Calculated properties

[r2SCAN meta-GGA] Al3CoRh2Ti3 in P-62m, no. 189: volume per atom = 14.6 Å³ per atom
[WC] Ta2TiC2 in Immm, no. 71: volume per atom = 12.6 Å³ per atom
[r2SCAN meta-GGA] AlZn2Ag in I-4m2, no. 119: volume per atom = 15.4 Å³ per atom
[PET-MAD-S 1.6 (machine-learned potential)] PdSrF6 in Fm-3m, no. 225, +3% biaxial (001) strain at constant perpendicular cell length: E(ε) − E(0) = 13.70 meV per atom, average of the two in-plane principal stresses (tension taken as positive) = 3.337 GPa
[r²SCAN+D3(BJ)-ATM] Al2ZnO4 spinel, (110) plane strained biaxially by -2% (remark: without LO-TO splitting): highest-frequency Γ mode without LO–TO splitting = 812 1/cm; vs measured: unstrained Al2ZnO4 (Fd-3m): highest zone-centre phonon = 758 cm⁻¹ (single crystal, Raman)
[PET-MAD-S 1.6+D3(BJ) (machine-learned potential)] Ga6In2Se7S in P3m1, no. 156, (0001) plane strained biaxially by +0.5%: volume per atom = 25.4 Å³ per atom
[r2SCAN meta-GGA] Pb2Cd2SeTe3 in Pm: directionally averaged hole effective mass (harmonic mean) = 0.695 m_0
[DFT (PBEsol)] AlZn2Y3 in P4/mmm, no. 123 (remark: without LO-TO splitting): highest-frequency Γ mode without LO–TO splitting = 239 1/cm
[r2SCAN meta-GGA] GaAl3N2As2 in Amm2, no. 38: density of states within about 0.2 eV of the Fermi energy = 0.138 states/eV per atom
[PET-OMat-S (machine-learned potential)] Ga4C3 in R-3m, +1.6% biaxial strain in the (0001) plane, other dimensions held (remark: without LO-TO splitting): highest-frequency Γ mode without LO–TO splitting = 619 1/cm
[DFT (PBEsol)] InAlZn4Sr2Si2 in C2, no. 5: ΔH_f = -0.32 eV per atom
[DFT (PBEsol)] HfSr2S4 in I4/mmm, no. 139: directionally averaged hole effective mass (harmonic mean) = 0.749 m_0, Voigt–Reuss–Hill shear modulus = 32.03 GPa, Young's modulus (Voigt–Reuss–Hill average) = 82.76 GPa, c11 = 141.8 GPa, c12 = 23.24 GPa
[r2SCAN meta-GGA] B2 AlRu, -1.5% axial strain in the [111] direction: basal-plane ρλ = 5.585 10⁻¹⁶ Ω m², out-of-plane (c-axis) ρλ product = 5.462 10⁻¹⁶ Ω m², E(ε) − E(0) = 3.330 meV per atom, uniaxial stress σ (positive in tension) = -5.531 GPa
[PBEsol+DMFT] TiS in P63/mmc: largest persistent d-electron local moment in the paramagnet = 0.203 μ_B, maximum short-time (τ = 0) d-shell moment = 1.622 μ_B, mass enhancement m*/m = 1.289
[SCAN] NiPtCuAl in Pmmm, on the lattice of AgPtCuAl: magnetic moment = 0.00 μB/atom
[MACE-MPA-0 (machine-learned potential)] Hg3MgSe3Te in P3m1, no. 156: bulk elastic modulus = 39 GPa
[PET-OMat-S (machine-learned potential)] AlCuAu2 in Cmmm, no. 65: ΔH_f = -0.26 eV per atom
[HSE06 hybrid DFT] SrPbZn2O2S2 in P3m1: calculated energy band gap = 3.33 eV
[ωB97X] AlGaAsSb in Pmc2_1, no. 26: calculated minimum direct band gap = 5.198 eV
[r2SCAN meta-GGA] ZrHfCa2Sb4 in P2/m, no. 10 (remark: without LO-TO splitting): highest-frequency Γ mode without LO–TO splitting = 201 1/cm
[HSE06 hybrid DFT] W2Ta3 in C2/m: bulk elastic modulus = 247 GPa; vs measured: Ta0.6W0.4 (alloy, Im-3m): bulk modulus = 237.9 GPa (298 K, ultrasonic pulse superposition)
[r²SCAN+rVV10] WCo in Pmma: calculated energy band gap = 0.00 eV
[WC] TaFeIr2 in I-4m2, on the lattice of CrFeIr2: density of states within about 0.2 eV of the Fermi energy = 0.900 states/eV per atom, ⟨v_F⟩ = 3.189 10⁵ m/s, DOS spin polarization near E_F = -14.72 %, maximum spin magnetic moment on a single atom = 0.687 μ_B
[r2SCAN meta-GGA] RuTa3 in Fm-3m, no. 225: volume per atom = 16.7 Å³ per atom